Calculated properties

rock-salt ScSb (Fm-3m), (001) surface, 5.9 Å film
functional: PBE
remark: doubtful
work function: 4.2 eV

monoclinic ordered CdGe0.5Si0.5O3 (P21/c)
functional: r2SCAN
density: 7.163 g/cm³
mean distance to the nearest neighbour: 1.909 Å
lattice constant a: 5.153 Å
lattice constant b: 5.184 Å
lattice constant c: 8.945 Å
β of the conventional cell: 125.1 °

MgCdCl4 (C2/m), sheet, 1 layer
functional: PBEsol+D3(BJ)
electron affinity: 3.8 eV

(100)-oriented α-cristobalite-like CO2 surface, 6.1 Å thick
functional: HSE06@PBE
electron affinity: 3.7 eV

(100)-oriented tetragonal ordered Hf0.5Zr0.5Se2 surface (I-4m2), 5.3 Å thick
functional: PBE
ionization energy: 5.8 eV

(110)-oriented tetragonal Ru2ZnSi surface (P4/mmm), 4.1 Å thick
functional: PBE
work function: 4.7 eV

(001)-oriented orthorhombic In surface (Cmce), 12.6 Å thick
functional: PBEsol
surface energy: 0.5 J/m2
experiment: In (phase not stated): mean surface energy 0.674 J/m² (high temperature, printed temperature unit doubtful)

rhombohedral CoSnO3 (R-3)
functional: PBE
density of states within about 0.4 eV of the Fermi level: 0.328 states/eV per atom
spin polarisation near the Fermi level: -97.45 %
largest spin moment on one atom: 2.483 μB

Sn2Ge2H, 2D sheet
functional: PBE
density of states within about 0.2 eV of the Fermi level: 0.026 states/eV per atom

MnSTe (Pca21)
functional: MACE-MPA-0 (machine-learned potential)
remark: without LO-TO splitting
highest zone-center phonon frequency: 212 cm-1

(11-20)-oriented rhombohedral ordered FeTe0.5Se0.5 surface (R-3m), 7.3 Å thick
functional: PET-OMat-S (machine-learned potential)
surface energy: 0.1 J/m2

(11-20)-oriented NiAs-type CrTe surface, 4.0 Å thick
functional: PBEsol
largest spin moment on one atom: 3.573 μB

Si2CGe (P-4m2), (100) surface, 8.7 Å film
functional: optB88-vdW
density of states within about 0.2 eV of the Fermi level: 0.203 states/eV per atom

orthorhombic PtPdGe2 (Pmc21)
functional: PBEsol
volume: 16 Å³/atom

cubic ZnPb (Pm-3m), magnesium at the zinc position, 1 in every 16 substituted
functional: PBE
density of states within about 0.4 eV of the Fermi level: 0.474 states/eV per atom

NaLiCr2F8 (Immm)
functional: r2SCAN
remark: doubtful: it includes the strain energy of another functional's geometry
formation energy: -3.1 eV/atom

tetragonal LaFeSi (P4/nmm), nickel at the iron position, 1 in every 8 substituted
functional: PBEsol
density of states within about 0.4 eV of the Fermi level: 0.810 states/eV per atom

Al4GeO8 (C2/m), (001) surface, 15.1 Å film
functional: LAK
ionization energy: 6.9 eV

tetragonal LiGaSe2 (P-4m2), cadmium at the lithium position, 1 in every 8 substituted
functional: PBEsol
calculated widest gap near the Fermi level: 1.111 eV
calculated gap between filled and empty levels: 0.000 eV
experiment: undoped LiGaSe2 (Pna21): band gap 3.13 eV (295 K, optical transmittance)

(100)-oriented tetragonal InAgTe2 surface (P-421m), 11.0 Å thick
functional: r2SCAN
ionization energy: 5.3 eV

orthorhombic TaAl3 (Cmmm), hafnium at the tantalum position, 1 in every 9 substituted
functional: PBEsol
substitution energy: -0.4 eV

(100)-oriented orthorhombic Zn2NCl surface (Pna21), 9.1 Å thick
functional: HSE06
ionization energy: 6.4 eV

monoclinic TaMo3S5Te3 (Pm), neutral antisite tantalum on the tellurium sublattice (site 1 of 3), 24-atom supercell, referenced to the pure elements
functional: r2SCAN+rVV10
remark: doubtful: it includes the strain energy of another functional's geometry
formation energy: 2.1 eV

BNbO4 (I41/amd), neutral Nb vacancy, 36-atom cell, from the pure elements
functional: r2SCAN
remark: doubtful: it includes the strain energy of another functional's geometry
formation energy: 18.6 eV